Calculated properties

compound; symmetry; case; functional; remark; result; observed
CrIr; P4/mmm; -; HSE06; -; computed Eg 0.0 eV; -
Fe₂B (diiron boride); I4/mcm; P = 1.5 GPa; PET-OMat-S (machine-learned potential); -; atomic volume 9 Å^3/atom; Fe2B (I4/mcm) at ambient pressure: volume 9.24 Å³/atom (diffraction)
Pt₄Cu₃AgAs₈; P-3m1; -; MACE-MPA-0 (machine-learned potential); -; "elastic tensor component C44 19.53 GPa; isotropic Poisson ratio (VRH) 0.385; vL (polycrystal) 3.706 km s⁻¹; aggregate shear-wave velocity VS 1.601 km s⁻¹; Debye temperature (elastic) 204.7 K"; -
NaAuCl₄; C2/c; -; MACE-MPA-0 (machine-learned potential); without LO-TO splitting; top zone-centre optical mode 336 cm-1; -